First-principles data

gaseous RuI⁻, anion of: ruthenium monoiodide by ωB97M-V//ωB97X-D3(BJ) => ground-state spin multiplicity (2S + 1) 5
TiN (100), bare, H2O adsorbed on a full inhibitor layer of butanethiol (bound by BuSH → C4H9S* + ½ H2; 5.6 per nm²), A = 1.78 nm² per cell by optB88-vdW//r2SCAN+rVV10 (remark: r2SCAN+rVV10 missed its lab check on layers' densities and losses; includes a rearrangement of the surface) => molecular E$_{ads}$, negative for exothermic adsorption -0.62 eV
bare β-Si3N4(0001), C atom (in CH3; bonded to 3 H, and to Si of the surface; one of 3 alike) of reacted InMe3 (split into In (on N) and 3 × CH3 (on Si)), coverage 0.67 per nm² by r2SCAN+rVV10 (remark: the surface is metastable, as it has a lower form; other products may be lower) => length of the C–H bond 1.09 Å, carbon–silicon bond distance to the surface 1.87 Å, vertical distance above the highest heavy atom of the adsorbate-free surface 1.4 Å
amorphous Al2O3, reaction Al-O + H2O → Al-OH + H-O of one molecule with one Al-O bond, at one 1.83 Å bond picked for a low transition state and for a low product, with the attacked Al bonded to 5 O, and the leaving O to 3 Al at angles of 118° and 148° to the bond by r2SCAN+rVV10 (remark: a learned potential made the glass) => calculated Γ-point band gap of the cell before the molecule is introduced 4.31 eV, calculated Γ–Γ gap of the periodic cell at the reactant-complex geometry 4.51 eV, calculated zone-centre energy gap of the cell at the reaction's saddle point 4.50 eV, calculated band gap E$_g$ of the simulation cell (Γ point, product) 4.49 eV
the gas-phase reaction [BF3]2 → 2 BF3 by ωB97M(2)//PBE0-D3(BJ) (remark: not checked against measurements; the dimer is a loose pair) => dissociation enthalpy at 298 K 4.4 kJ mol⁻¹
silicon carbide (F$\bar{4}$3m), aluminum replacing silicon at the carbon core of the Lomer edge dislocation, Burgers vector 1/2⟨110⟩, line along ⟨110⟩, glide plane (001), core structure: 5/7 ring, one defect per 12.3 Å of line by HSE06 on r2SCAN geometries (remark: the same calculation in r2SCAN missed its lab check in Si; the crystal between the cell's cores is strongly sheared) => binding energy to the dislocation in charge state -1 (positive = attractive) 1.22 eV
Pt(001)/P4mm-BaTiO$_3$(001)/Pt(001) junction in short circuit, 13 cation planes thick, ending in TiO2, fcc Pt strained to fit the film, abrupt single-domain model by r2SCAN+rVV10 (remark: not checked against measurements) => mid-film strain along the film normal, referenced to bulk with identical in-plane lattice constants -1.1 %, mean out-of-plane polar cation–anion displacement δ$_z$ in the bulk crystal 0.14 Å
one Ni atom on a substrate-free 1T-HfSe$_2$ single layer with an isolated Se vacancy in the upper atomic plane of Se, relaxed adsorption configuration, approached from below by r2SCAN+rVV10 (remark: this method missed its lab check) => h above the central plane of the sheet -1.09 Å
bare NiSi(010), in the setting Pnma, whose b is the shortest axis, C atom (in CH3S; bonded to 3 H and S) of reacted MeSH (split into CH3S (on Si) and H (on Si)), coverage 0.89 per nm² by r2SCAN+rVV10 (remark: the thin slab distorts; the surface is metastable, as it has a lower form; other products may be lower) => length of the C–H bond 1.09 Å, length of the C–S bond 1.82 Å, vertical distance above the highest heavy atom of the adsorbate-free surface 2.8 Å
a-HfO$_2$ slab with 6.7 surface OH per nm², benzaldehyde adsorbed, 1.19 nm² supercell, gas pressure 10 Pa by transition-state theory on rev-vdW-DF2//r2SCAN+rVV10 (remark: not checked against measurements; one patch of a glass that a learned potential made) => log10 of the equilibrium fractional coverage by the intact molecule at 250 °C, ignoring reactions -3.8
gaseous AlMe2(NH2) by PBE0-D3(BJ) => Al-C bond distance, center to ligand 1.953 Å, Al-N bond distance, center to ligand 1.774 Å, intrinsic atomic orbital charge on the central Al 1.19 e, atoms-in-molecules (AIM) charge of the central Al atom 2.34 e
freestanding (111)-oriented Hf$_{0.5}$Zr$_{0.5}$O$_2$ thin film 2 cation layers thick, cut from the ferroelectric orthorhombic Pca2_1 phase, c-axis polarization, alternating hafnium and zirconium planes, uncovered surfaces by r2SCAN+rVV10 (remark: not checked against measurements) => cation interlayer distance d_1,2, counted from the positive polar face 2.934 Å
MoO(CH2CHCH2) adsorbed on Mo(110) by RPBE//rev-vdW-DF2 (remark: the same calculation in rev-vdW-DF2 missed its lab check) => reaction energy to form it from solid molybdenum and gaseous CH$_4$, H$_2$O and H$_2$ 2.01 eV
(100) HfF$_4$, ligand transfer F* + BCl3 → Cl* + BFCl2, which hands Cl to a top Hf atom (originally bonded to 6 F), surface area of 1.52 nm² per cell by rev-vdW-DF2//r2SCAN+rVV10 (remark: r2SCAN+rVV10 missed its lab check on barriers) => activation energy from the adsorbed state 0.25 eV, ΔE$_{TS}$ (relative to the separated reactants) -0.13 eV, reverse barrier from the adsorbed products 0.22 eV, effective barrier including desorption, defined as the largest rise from any state to a later state 0.25 eV
removal of NH$_2$ from gaseous NiI(NH$_2$) to leave NiI by r2SCAN-D4//ωB97X-D3(BJ) (remark: not checked against measurements) => dissociation energy at 0 K 3.22 eV
nickel monoaluminide (Pm$\bar{3}$m), Ni substituting for Al at the (112) antiphase boundary, displacement vector 1/2[11$\bar{1}$] by r2SCAN => Q$_{Bader}$(Ni), site nearest the fault plane -0.86 e, shortest interatomic distance from Ni at the site adjacent to the fault plane (closest site) 2.416 Å, QTAIM charge of Ni at a site remote from the fault -0.22 e, shortest interatomic distance to Ni at a site far from the fault 2.496 Å, relaxation volume Ω$_{rel}$ in the bulk-like region distant from the fault -3.0 Å3
zinc-blende GeSi (F$\bar{4}$3m), Ru incorporated on the Ge sublattice ($\mathrm{Ru_{Ge}}$), best-case growth conditions for incorporation, μ_Ru = -1.7 eV and μ_Ge = 0 eV with the elemental standard states as zero by r2SCAN with HSE06 band edges (remark: not checked against measurements) => formation energy (charge 0, Fermi level at VBM) 2.44 eV, formation energy (charge -1, Fermi level at VBM) 3.39 eV, formation energy (charge -2, Fermi level at VBM) 4.73 eV, formation energy ΔE$_f$ with the Fermi level at the center of the bandgap 2.44 eV
gaseous BF(OH2)⁻, doublet, in loosely held pieces, anion of: aquafluoroboron by ωB97X-D3(BJ) => zero-point vibrational energy (ZPVE) 0.542 eV, min. harmonic vib. freq. 69 cm^-1, maximum harmonic wavenumber ν̃_max 4260 cm^-1
LiTi$_3$S$_6$ (P$\bar{3}$m1), r2SCAN-relaxed structure by HSE06 + Boltzmann transport with a constant mean free path (remark: the same calculation in r2SCAN missed its lab check; without dispersion, so weakly bound layers or chains may lie too far apart; so anisotropic that a polycrystal's value can lie far from the mean; numerically unsure, as it hardly conducts in one direction) => n$_H$(295 K) from the magnitude of the mean Hall coefficient 0.791 ×10²² cm⁻³
delta-Ni$_5$Ga$_3$, r2SCAN cell and atomic positions, with b > a > c by PBEsol + Boltzmann transport with a constant mean free path (remark: not checked against measurements) => transverse orbital magnetoresistance Δρ/ρ at Bλ = 100 T nm (averaged over three axes) 1.3 %, transverse orbital magnetoresistance Δρ/ρ at Bλ = 1000 T nm (averaged over three axes) 31 %, longitudinal orbital magnetoresistance Δρ/ρ at Bℓ = 100 T nm, averaged over three axes 0.51 %, longitudinal orbital magnetoresistance Δρ/ρ at Bℓ = 1000 T nm, averaged over three axes 13 %
calcium digermanide (P6$_3$mc) by r2SCAN => a 4.000 Å, lattice parameter c 10.152 Å
PbTaSe$_2$ (P$\bar{6}$m2) by PBEsol (remark: the lattice has imaginary phonons at 295 K in one or more functionals) => a 3.423 Å, lattice parameter c 9.346 Å; vs expt.: a = 3.44, c = 9.35 Å (diffraction)
amorphous In-Ga-Zn-O (In:Ga:Zn = 4:1:1), O atom (bonded to 2 In and 2 Zn; 2.66 Å from the defect) at an O vacancy holding one H (charge +1; as H on metal; the missing O was bonded to 2 In, 1 Ga and 1 Zn; nearest metals Ga at 2.0 Å, Zn at 2.2 Å, In at 2.4 Å, In at 2.6 Å and In at 2.8 Å) by LAK on r2SCAN geometries (remark: such values missed their lab check; a learned potential made the glass) => ¹⁷O NMR quadrupolar coupling parameter C_Q 2.76 MHz
gas-phase OH⁺ formation via e⁻ + AsO(OH)$_2$ → AsO(OH) + OH⁺ + 2e⁻ by B2GP-PLYP-D3(BJ)//ωB97X-D3(BJ) (remark: not checked against measurements) => thermochemical reaction threshold ΔE(0 K) 14.30 eV
missing oxygen atom in amorphous In-Ga-Zn oxide with In, Ga and Zn in the atomic ratio 4:2:3, sample #4, 168 atoms by HISS (remark: a learned potential made the glass; not checked against measurements) => defect level +2/0 below E$_C$ (positive = below the CBM), with each charge state at its minimum-energy site 0.01 eV
the intermediate in the aqueous cleavage of the In-O bond of In(OH)F(H2O)-OIn(OH)2(H2O) (a cluster model of In2O3) by HF with H3O⁺, 3 further explicit waters, etchant at 1 mol/L, its parts already together, a path on which the metal first binds the new group; at this point: with the bond whole and a new group other than water on the metal by B3LYP-D4/C-PCM => r(In–O_leaving) 2.173 Å
amorphous In-Ga-Zn-O (In:Ga:Zn = 2:1:1), O atom (bonded to 3 In and 1 Ga; 2.96 Å from the defect) at interstitial H (charge -1; as H on metal; nearest metals In at 1.7 Å, In at 2.1 Å, Zn at 2.5 Å, In at 3.2 Å and In at 3.4 Å) by r2SCAN (remark: not checked against measurements; a learned potential made the glass; usually not the lowest form at this charge; includes a lasting rearrangement of the glass; without the cell's charged background, about 0.2 eV higher per unit of positive charge; with the core hole its sign may differ) => initial-state contribution to the O 1s binding energy shift from the average over O atoms in the defect-free film 0.31 eV, O 1s BE shift (initial state only, same atom, defective minus pristine) 0.22 eV
α-quartz silicon dioxide (P3$_2$21), Be incorporated on the Si sublattice ($\mathrm{Be_{Si}}$), total magnetic moment 1 μB for q = -1 and 0 μB for q = -2 by HSE06 (remark: other motions may carry the capture; the carrier moves to other atoms on the way, and a lower barrier may exist; such barriers missed their lab check, and real ones can be far lower) => Marcus-theory energy barrier to hole capture, initial charge -2 0.91 eV
amorphous In-Ga-Zn-O (In:Ga:Zn = 5:1:6), Zn atom (bonded to 3 O; to 4 O without the defect; 1.83 Å from the defect) at an O vacancy (charge 0; the missing O was bonded to 2 In and 2 Zn; nearest metals In at 1.6 Å, Zn at 1.8 Å, Zn at 2.1 Å, In at 2.3 Å and Ga at 3.7 Å) by r2SCAN (remark: not checked against measurements; a learned potential made the glass; with the core hole its sign may differ) => initial-state contribution to the Zn 1s binding energy shift from the average over Zn atoms in the defect-free film 1.00 eV, Zn 1s BE shift (initial state only, same atom, defective minus pristine) 1.13 eV
amorphous In-Ga-Zn-O (In:Ga:Zn = 10:1:1), In atom (with a share of the trapped electrons; neighbours O at 2.14, 2.18, 2.39 and 2.49 Å; nearest metal In at 3.20 Å; 1.79 Å from the defect) at an O vacancy (charge 0; the missing O was bonded to 3 In; nearest metals In at 1.8 Å, In at 1.8 Å, In at 3.0 Å, In at 3.2 Å and In at 3.5 Å) by r2SCAN (remark: such values missed their lab check, which had only other elements; a learned potential made the glass; the sign means little, as η is near 1) => ¹¹⁵In quadrupole coupling C_Q (eQV_zz/h) -234 MHz, asymmetry parameter of the nuclear quadrupole interaction 0.99
(2×2)-O_fcc/Ir(111) at θ_O = 0.25, surface O atom (bonded to Ir, and to Mo of the adsorbate; 0.8 Å above the adsorbate-free surface's top heavy atom) beside intact adsorbed MoO2Cl2, adsorbate coverage of 0.98 per nm² by r2SCAN+rVV10 (remark: a bond of the surface opens) => length of the O–Ir bond 2.01 Å, d(O–Mo_ads) 1.81 Å
Heusler LuAu$_2$In, r2SCAN-relaxed structure by r2SCAN => average Fermi velocity 10.3 ×10⁵ m/s